First-principles data

PBE+U run on Li8Eu2Nd5Ge10 (space group Cmmm) finished: lattice constant a = 6.995 Å, lattice constant b = 33.82 Å, lattice constant c = 4.459 Å
r2SCAN meta-GGA run on SnGe3 (space group P-3m1, #164), +1.6% biaxial strain parallel to (0001) (remark: without LO-TO splitting) finished: top optical phonon = 273 cm⁻¹
DFT (PBE) run on SnGe4Si7 (space group Cm) (remark: doubtful: the gap is so narrow that the bands may be inverted) finished: hole mass (harmonic mean over directions) = 0.144 m_e
DFT (PBE) run on Y10Ge3Si3 (space group P-62m, #189), under uniaxial strain of -0.75% in the [0001] direction finished: mean transverse strain = 0.118 %
DFT (PBE) run on TiTa2Si6 (space group C222, #21) finished: energy of formation = -0.50 eV per atom
CHGNet 0.3.0 (machine-learned potential) run on MnRuY2O6 (space group Fm-3m, #225) finished: lowest optical phonon at the zone centre (negative if imaginary) = -367.9 cm⁻¹
DFT (PBE) run on Ga3InN3Sb (space group Pmm2, #25), under uniaxial strain of +1.6% in the [100] direction finished: volume = 16.2 Å³ per atom
DFT (PBE) run on YKS2 (space group R-3m, #166), +3% biaxial strain in (0001), no Poisson relaxation finished: energy relative to the unstrained cell = 15.95 meV/atom, mean in-plane stress, positive in tension = 3.067 GPa
PET-MAD-S 1.6 (machine-learned potential) run on δ′-NbN (space group P63/mmc), +1.6% uniaxial strain along [0001] (remark: without LO-TO splitting) finished: top optical phonon = 625 cm⁻¹
DFT (PBEsol) run on Zn2AuMn3 (space group Cmmm, #65), under uniaxial strain of -1.6% in the [001] direction finished: density of states within about 0.2 eV of the Fermi level = 0.841 states/eV per atom, spin polarisation near the Fermi level = -60.85 %, largest spin moment on one atom = 3.198 μB, energy relative to the unstrained cell = 0.729 meV/atom, uniaxial stress, positive in tension = -1.072 GPa
HSE06@PBE run on Al6Se5S (space group Cm) finished: calculated band gap = 1.86 eV
r2SCAN meta-GGA run on Mg2HgZnSe4 (space group P4mm) finished: lowest optical phonon at the zone centre (negative if imaginary) = -57.57 cm⁻¹
r2SCAN meta-GGA run on Zr2CaBaO6 (space group Amm2, #38) finished: mean electron mass = 0.76 electron masses
DFT (PBE) run on cubic perovskite PbSnO3 (space group Pm-3m) (remark: doubtful) finished: volume = 14.1 Å³ per atom [observed: PbSnO3 (Fd-3m): volume = 15.39 Å³/atom (diffraction)]
optB88-vdW run on CdSnO2 (space group P4/nmm), at 2 GPa finished: hole mass (harmonic mean over directions) = 0.874 m_e
MS2 run on Sn2GeSb (space group Cm, #8) (remark: doubtful: it includes the strain energy of another functional's geometry) finished: energy of formation = 0.05 eV per atom
DFT-LDA run on InGa2N3 (space group P3m1) finished: energy of formation = -0.54 eV per atom
AM05 run on GaBO2S (space group Ima2), +2.4% shear strain between [010] and [001] finished: calculated smallest direct gap = 2.206 eV
PBE0@PBE run on Ga2SeS, nanosheet finished: calculated smallest direct gap = 3.636 eV
DFT (PBE) run on PtAuGe2 (space group Pnnm) finished: density of states within about 0.2 eV of the Fermi level = 0.362 states/eV per atom
LAK run on NiPdPtFe (space group Pmmm, #47), +1.5% biaxial strain parallel to (010) finished: net moment = 1.27 μB per atom
DFT-LDA run on Ga3Sc2YN6 (space group C2, #5) finished: mean electron mass = 0.46 electron masses
PBE+D3(BJ) run on Cd2SeTe (space group R3m, #160), -2% biaxial strain parallel to (0001) finished: energy relative to the unstrained cell = 5.807 meV/atom, mean in-plane stress, positive in tension = -1.473 GPa
vdW-DF-cx run on 2H-InCuO2 (space group P63/mmc, #194), shear strain of +2.4% between the [11-20] and [0001] directions finished: energy relative to the unstrained cell = 0.303 meV/atom, shear stress = 0.286 GPa